Computed values

Crystal & Space group & Case & Functional & Result & measured \\
\hline
Ba2VO4 & I4/mmm & - & r²SCAN+U+rVV10 & theoretical minimum vertical gap between the valence and conduction bands 1.22 eV & - \\
PCl$_7$ & P$\bar{4}$2$_1$m & - & r²SCAN+D4 & theoretical minimum vertical gap between the valence and conduction bands 2.92 eV & - \\
CuMnO(PO$_4$) & C2/c & - & DFT (r2SCAN) & theoretical minimum vertical gap between the valence and conduction bands 0.24 eV & - \\
K$_2$CoH$_7$ & P4$_2$nm & - & hybrid DFT (HSE06) & theoretical minimum vertical gap between the valence and conduction bands 4.69 eV & - \\
Tl$_2$PbZrS$_4$ & C2/c & - & hybrid DFT (HSE06) & theoretical minimum vertical gap between the valence and conduction bands 2.28 eV & - \\
Na$_2$PtC$_2$ & P$\bar{3}$m1 & - & hybrid DFT (HSE06) & theoretical minimum vertical gap between the valence and conduction bands 0.99 eV & - \\
Sc$_4$N$_2$S$_3$ & C2/m & - & hybrid DFT (HSE06) & theoretical minimum vertical gap between the valence and conduction bands 2.46 eV & - \\
BaPbF$_6$ & R$\bar{3}$m & - & PBE0 & theoretical minimum vertical gap between the valence and conduction bands 6.30 eV; mass per unit volume 5.89 g/cm3 & - \\
Fr4TlBr5 & R-3m & - & hybrid DFT (HSE06) & theoretical minimum vertical gap between the valence and conduction bands 4.52 eV & - \\
SrMgSbH & P3m1 & - & hybrid DFT (HSE06) & theoretical minimum vertical gap between the valence and conduction bands 2.87 eV; mass per unit volume 4.16 g/cm3; energy relative to competing phases 24 meV atom⁻¹ & - \\
CuTeSeBr & P2$_1$/c & - & hybrid DFT (HSE06) & theoretical minimum vertical gap between the valence and conduction bands 1.90 eV; bandgap calculated with spin–orbit coupling (SOC) 1.77 eV & - \\
AgAuSe$_3$ & C2/c & no spin & r²SCAN+rVV10 & theoretical minimum vertical gap between the valence and conduction bands 1.02 eV & - \\
Cs$_2$AgAuCl$_6$ & P$\bar{1}$ & - & hybrid DFT (HSE06) & theoretical minimum vertical gap between the valence and conduction bands 2.14 eV & - \\
Cs$_3$LaSb$_2$ & Ibam & - & hybrid DFT (HSE06) & theoretical minimum vertical gap between the valence and conduction bands 1.63 eV & - \\
ClF$_3$ & P1 & - & hybrid DFT (HSE06) & theoretical minimum vertical gap between the valence and conduction bands 4.88 eV & - \\
ZrGeO$_4$ & I4$_1$/amd & - & DFT (r2SCAN) & theoretical minimum vertical gap between the valence and conduction bands 5.12 eV & - \\
Li$_2$SnSe$_3$ & Imm2 & - & hybrid DFT (HSE06) & theoretical minimum vertical gap between the valence and conduction bands 1.98 eV & - \\
AgScF$_4$ & I4/mcm & - & DFT (r2SCAN) & theoretical minimum vertical gap between the valence and conduction bands 3.12 eV & - \\
CrRh$_2$VO$_6$ & R3 & - & DFT (r2SCAN) & theoretical minimum vertical gap between the valence and conduction bands 0.78 eV & - \\
RbSrBi & Pnma & - & hybrid DFT (HSE06) & theoretical minimum vertical gap between the valence and conduction bands 1.29 eV & - \\
(H$_3$O)Cl$_3$·H$_2$O & Pc & - & DFT (r2SCAN) & theoretical minimum vertical gap between the valence and conduction bands 3.48 eV & - \\
LuAcCl$_6$ & P$\bar{6}$ & - & hybrid DFT (HSE06) & theoretical minimum vertical gap between the valence and conduction bands 5.78 eV & - \\
Li$_3$TaO$_4$ & P2/c & - & hybrid DFT (HSE06) & theoretical minimum vertical gap between the valence and conduction bands 6.24 eV; mass per unit volume 5.91 g/cm3; energy relative to competing phases -19 meV atom⁻¹ & Li3TaO4 (alloy, Fm-3m): smallest direct gap = 4.95 eV (diffuse reflectance) \\
CsInBr$_3$ & P$\bar{3}$m1 & - & hybrid DFT (HSE06) & theoretical minimum vertical gap between the valence and conduction bands 3.48 eV & - \\
CsFeF4 & P4/mmm & - & r²SCANh & theoretical minimum vertical gap between the valence and conduction bands 4.11 eV; mass per unit volume 4.37 g/cm3 & - \\
Sc$_2$CF$_2$ MXene & - & - & DFT (PBE) & theoretical minimum vertical gap between the valence and conduction bands 1.43 eV & - \\
GaTaO$_4$ & Pnc2 & - & r²SCANh & theoretical minimum vertical gap between the valence and conduction bands 5.10 eV; mass per unit volume 8.26 g/cm3; energy relative to competing phases 27 meV atom⁻¹ & - \\
TlMgScF$_6$ & F$\bar{4}$3m & - & r²SCAN0 & theoretical minimum vertical gap between the valence and conduction bands 7.48 eV; mass per unit volume 4.89 g/cm3; energy relative to competing phases 37 meV atom⁻¹ & - \\
MnThI$_6$ & C2/m & - & r²SCAN+U & theoretical minimum vertical gap between the valence and conduction bands 2.74 eV & - \\
C$_3$H$_4$N$_2$I & P$\bar{1}$ & - & hybrid DFT (HSE06) & theoretical minimum vertical gap between the valence and conduction bands 3.47 eV & - \\
RbHgF$_3$ & P6$_3$/mmc & - & hybrid DFT (HSE06) & theoretical minimum vertical gap between the valence and conduction bands 3.96 eV & - \\
Cs$_2$RbLuCl$_6$ & Fm$\bar{3}$m & - & r²SCAN0 & theoretical minimum vertical gap between the valence and conduction bands 7.46 eV; mass per unit volume 3.38 g/cm3 & - \\